Calculations on intermetallic RuRh2Pt (P4/mmm) with mBEEF yield a volume per atom of 14 Å^3/atom.
Calculations on InPOS3 (P1) with DFT-PBEsol yield a volume per atom of 23 Å^3/atom.
With DFT-PBEsol, we obtain for ordered Cs0.5Li0.5I (P4/nmm) (+1.5% uniaxial strain along [001]) a volume per atom of 40 Å^3/atom.
With r2SCAN+rVV10, we obtain for SbSeCl (C2/m) (+2% biaxial strain in the (100) plane) a volume per atom of 28 Å^3/atom.
Calculations on intermetallic Ru4CuPtAl6 (C2/m) with r2SCAN-L yield a volume per atom of 13 Å^3/atom.
With optB88-vdW, we obtain for intermetallic HfGaAl2 (I4/mmm) a volume per atom of 17 Å^3/atom.
Calculations on Zn2Hg4Se5Te (P3m1) (+3% biaxial strain in the (10-10) plane) with SOGGA yield a volume per atom of 28 Å^3/atom.
Calculations on In5As3SO2 (Pmm2) with SevenNet-l3i5 (machine-learned potential) yield a volume per atom of 27 Å^3/atom.
Calculations on the indium gallium nitride In2GaN3 (P-3m1) (+1% biaxial strain in the (0001) plane) with GFN1-xTB (tight binding) yield a volume per atom of 13 Å^3/atom.
Calculations on ordered InP0.5As0.25Sb0.25 (P-4m2) with GFN1-xTB (tight binding) yield a volume per atom of 29 Å^3/atom.
Calculations on ordered Ba0.5Sr0.5NbO3 (Fm-3m) (at 5 GPa) with r2SCAN+rVV10 yield a volume per atom of 13 Å^3/atom.
Calculations on beta-cristobalite SiO2 (I-42d) (-0.8% biaxial strain in the (001) plane) with non-SCC DFTB (tight binding) yield a volume per atom of 14 Å^3/atom. Experimentally, unstrained SiO2 (P3221) has a volume of 12.55 Å³/atom (diffraction).
Calculations on SrCaLi2HfSe5 (Cm) with DFT-HSE06 yield a volume per atom of 24 Å^3/atom.
With DFT (LDA), we obtain for the molybdenum nitride Mo2N (R-3m) (at 8 GPa) a volume per atom of 11 Å^3/atom. When Mo2N (I41/amd) at ambient pressure is measured, the volume is 11.76 Å³/atom (diffraction).
Calculations on the scandium bismuth oxide ScBiO3 (Cc) (-1.5% biaxial strain in the (100) plane) with PET-OMat-S (machine-learned potential) yield a volume per atom of 14 Å^3/atom. Measurements on unstrained ScBiO3 (C2) find a volume of 13.73 Å³/atom (diffraction).
With PET-OMat-S (machine-learned potential), we obtain for LaSeS (Cm) a volume per atom of 28 Å^3/atom.